DFT results

GGA-PBEsol run on Sn4SbTe2 (space group R-3m) finished: atomic volume = 31.6 Å3/atom
r²SCAN run on Ta3C2As2 (space group R-3m) finished: atomic volume = 14.3 Å3/atom
r²SCAN run on ThZrN2 (space group R-3m) finished: atomic volume = 14.3 Å3/atom
r2SCAN+rVV10 run on Ta3WNS (space group P4mm) finished: atomic volume = 14.9 Å3/atom
r²SCAN run on CdSiAs2 (space group Pca21) finished: atomic volume = 23.9 Å3/atom
r2SCAN+rVV10 run on Os2Pr (space group P6_3/mmc) finished: atomic volume = 18.8 Å3/atom; vs expt.: Os2Pr (Fd-3m): volume = 18.75 Å³/atom (diffraction)
r2SCAN+rVV10 run on Na2BH4Cl (space group P4/nbm) finished: atomic volume = 11.8 Å3/atom
r²SCAN run on YKCs2H6 (space group R-3m) finished: atomic volume = 23.6 Å3/atom
HSEsol run on Ba2BiTaO6 (space group R-3) finished: atomic volume = 15.3 Å3/atom
r²SCAN run on AlZn2SiPSe4 (space group C222_1) finished: atomic volume = 22.5 Å3/atom
r2SCAN+rVV10 run on CsHf11Bi3 (space group P-3m1) finished: atomic volume = 26.5 Å3/atom
PBE0 run on Ta2HfCaO8 (space group P2) finished: atomic volume = 12.4 Å3/atom